PET-OMAD-S (machine-learned potential) gives ordered Si<sub>0.5</sub>Sn<sub>0.375</sub>Ge<sub>0.125</sub> [P1, No. 1] an average volume per atom of 25 Å3/atom.

LAK gives MgHfNi4 [F-43m] a ΔE<sub>f</sub> of -0.3 eV per atom.

SCAN+rVV10 gives dehydroxylated pyrophyllite (Al<sub>2</sub>O<sub>11</sub>Si<sub>4</sub>) an average volume per atom of 13 Å3/atom. Experimentally, it has a volume of 13.06 Å³/atom (diffraction).

DFT-PBEsol predicts that Hf<sub>3</sub>Nb<sub>5</sub>Ru<sub>4</sub> [I4/mmm, No. 139] (+1% uniaxial strain along [001]) (remark: without LO-TO splitting) has a highest-frequency Γ mode without LO–TO splitting of 228 cm⁻¹.

DFT (r2SCAN) gives 8H-CSi (-1.5% uniaxial strain along [1-100]) an elastic strain energy of 3.647 meV/atom and a σ<sub>uniaxial</sub> (tensile > 0) of -7.558 GPa.

DFT (r2SCAN) predicts that ordered K<sub>0.2</sub>Na<sub>0.8</sub>Br [R-3m, No. 166] has an average volume per atom of 28 Å3/atom.

DFT-PBEsol predicts that CuLaS<sub>3</sub>Sn [P2<sub>1</sub>/m, No. 11] has a static relative permittivity of 25.

hybrid DFT (HSE06) gives Au<sub>3</sub>Pt [C2/m, No. 12] (+2.4% biaxial strain in the (001) plane) (remark: doubtful: the average over energy may be far from the value at the Fermi level itself, and can even change the other way) a density of states within about 0.2 eV of the Fermi energy of 0.269 states/eV per atom.